First-principles data

With HSE, we obtain for Ba2Sn (Pnma) a calculated energy band gap of 0.36 eV. Calculations on the (130) facet of Ta7Mo5 (Cmmm) with r²SCAN yield a surface energy γ of 2.82 J/m2. With HSE, we obtain for h-BN a calculated energy band gap of 5.54 eV. As measured, it has a band gap of 6.4 eV (hexagonal, approximate). Calculations on olivine-type Mg2SnS4 with HSE yield a calculated min. direct gap of 3.25 eV. Experimentally, Mg2SnS4 (Pnma) has a band gap of 2.05 eV (orthorhombic, approximate). Calculations on SbSiTe3 (R-3) with rev-vdW-DF2 yield a theoretical density of 5.49 g/cm^3 and an energy relative to competing phases of -29 meV/atom. Calculations on Zn4Si2O7(OH)2·H2O (Imm2) with r²SCAN+rVV10 yield a ΔE_f of -1.91 eV atom⁻¹. Measurements on Zn4Si2O7(OH)2·H2O (Imm2) find a formation enthalpy of -3865 kJ/mol for Zn4Si2H4O10 (298.15 K, melt solution calorimetry). Calculations on Ga2VO4 (Imma) with r²SCAN yield a net spin moment of 0.00 μ_B/atom. Calculations on InTa7O19 (P-6c2) with DD-r²SCANH with spin-orbit coupling yield an E_g^dir − E_g (DD-r2SCANH) of 0.00 eV. With a learned potential (on structures that it relaxed and DFT didn't), we obtain for Sr2DyTaO6 (P2_1/c) (ion: O, by: vacancy, directions: 1) an E_m(V_O) along the lowest-barrier path (MLIP) of 1.24 eV. Calculations on a dilute Sb solute in Zr6N5 (C2/m) with r²SCAN yield an antimony heat of solution of 4.52 eV, a Sb solution enthalpy at saturation of 6.29 eV and a lattice volume change per dissolved antimony atom of 24.0 Å^3. With r²SCAN, we obtain for Ta2Mn3Ir (R-3m) a net spin moment of 0.00 μ_B/atom. With r²SCAN, we obtain for Ac4Pt3Te (P63/mmc) a ΔE_f of -1.41 eV atom⁻¹. Calculations on AgZn3InS5 (P1) with G0W0 from r²SCAN yield a calculated QP gap at the G0W0 level of 2.63 eV. With r²SCAN+U+rVV10, we obtain for KGdCuO3 (P21/m) a theoretical density of 5.71 g/cm^3 and an energy relative to competing phases of 128 meV/atom. With HSE06 with spin-orbit coupling, we obtain for orthorhombic BiSbSe3 (Pnma) a ΔE_g (smallest vertical gap minus band gap, HSE06 with SOC) of 0.06 eV and a SOC-induced band gap narrowing (HSE06) of 0.38 eV. With r²SCAN+rVV10, we obtain for La3PtI3 (I4_132) a minimum swap energy ΔE_swap over pairs of unlike atoms of 3.81 eV. With r²SCAN, we obtain for C14 TiFe2 a theoretical density of 6.64 g/cm^3, an energy relative to competing phases of 7 meV/atom, an E_coh of 4.88 eV atom⁻¹ and a N(E_F) of 0.51 per eV per atom. With r²SCAN, we obtain for a neutral O vacancy (V_O) in Pr2PtO4 (Cmce) (O-rich conditions) a formation enthalpy of 3.49 eV. With r²SCAN, we obtain for the (011) facet of CuPdS2 (Pmna) a work function Φ of 5.39 eV. Calculations on Na2Cu3Ge4O12 (P-1) with r²SCAN yield a bulk modulus of 64 GPa. Calculations on the (112) facet of NiGaAlO4 (P4_122) with r²SCAN yield a surface energy γ of 1.84 J/m2. Calculations on a F interstitial defect (F_i) in ZnHfN2 (P3m1) with the study of a defect (r²SCAN, against HSE06's band edges) yield a mid-gap defect formation energy in the most favourable chemical-potential limit of 2.19 eV and an energy to form the interstitial from its elemental reservoir at a mid-gap Fermi level of -2.15 eV. Calculations on Fe53P (R32) with r²SCAN yield a maximum local moment m_max of 3.12 μB, a magnetisation μ_0M of 2.57 T, a spin polarization ratio at the Fermi energy (absolute value) of 41 % and a lowest energy among non-FM spin configurations, referenced to FM of 41 meV per magnetic atom. With r²SCAN, we obtain for the (10-14) facet of NbNi (R-3m) a work function Φ of 4.29 eV.